Formula & Space group & System & Functional & Remark & Result & observed \\
\hline
Ti$_{3}$C$_{2}$Ge & P6$_{3}$/mmc & under biaxial strain of +2.4% in the (0001) plane & LDA & - & density of states within about 0.4 eV of the Fermi level 0.304 states/eV per atom; energy relative to the unstrained cell 17.89 meV/atom; mean in-plane stress, positive in tension 9.864 GPa & - \\
Si$_{3}$C & R3m & -3% axial strain in the [0001] direction & GFN1-xTB (tight binding) & doubtful: it relaxed to a cell whose proportions differ from the given one's by over 8% & volume 16.1 Å³/atom & - \\
rock-salt lanthanum monoarsenide & Fm$\bar{3}$m & uniaxial strain ∥ [111]: +1%, transverse dimensions constant & PBEsol & doubtful & density of states within about 0.2 eV of the Fermi level 0.113 states/eV per atom & - \\
magnesium metasilicate & Cm & - & r2SCAN & doubtful & hole mass (harmonic mean over directions) 1.636 m_e & - \\
WReS4 & R3m & - & LAK & doubtful: it includes the strain energy of another functional's geometry & energy of formation -0.56 eV/atom & - \\
hcp nickel & P6$_{3}$/mmc & - & EAM (force field) & - & volume 11.0 Å³/atom & Ni (Fm-3m): volume 10.94 Å³/atom (293 K, diffraction) \\
PdIrSi & P$\bar{6}$2m & - & PET-OMat-S (machine-learned potential) & without LO-TO splitting & top optical phonon 379 cm-1 & - \\
stannic oxide & P3$_{1}$21 & - & PBE & - & volume 17.1 Å³/atom & SnO2 (P42/mnm): volume 11.92 Å³/atom (diffraction) \\
cubic perovskite calcium zirconium oxide & - & - & rSCAN & - & volume 13.9 Å³/atom & volume 12.99 Å³/atom (diffraction) \\
ordered In$_{0.5}$Ga$_{0.5}$P$_{0.75}$Sb$_{0.25}$ & Amm2 & strained +3% in shear between [001] and [010] & PBEsol & - & mean distance to the nearest neighbour 2.459 Å; shortest distance from P to its first shell of neighbours 2.380 Å; longest distance from P to its first shell of neighbours 2.615 Å & - \\
SnZnTe$_{2}$ & I4/mcm & - & PBE & - & energy of formation 0.07 eV/atom & - \\
CdSnO2 & P21/m & on the lattice of MgSnO2 & r²SCAN+D3(BJ) & - & mean distance to the nearest neighbour 2.068 Å; mean distance from the Cd site to its 4 nearest neighbours 2.248 Å & - \\
SnWO$_{5}$ & Pm & under biaxial strain of +2.25% in the (010) plane & PBE0@PBE & - & computed band gap 3.46 eV & - \\
rock-salt zinc(II) oxide & Fm$\bar{3}$m & - & HSE06 & - & computed band gap 2.52 eV & ZnO (phase not stated): band gap 3.37 eV (bulk literature value) \\
TiCu & R-3m & - & PBE & - & density of states within about 0.2 eV of the Fermi level 1.241 states/eV per atom; mean Fermi velocity 3.232 10⁵ m/s & - \\
AuAgIn$_{6}$ & R$\bar{3}$m & - & PET-OMAD-S (machine-learned potential) & - & energy of formation 0.04 eV/atom & - \\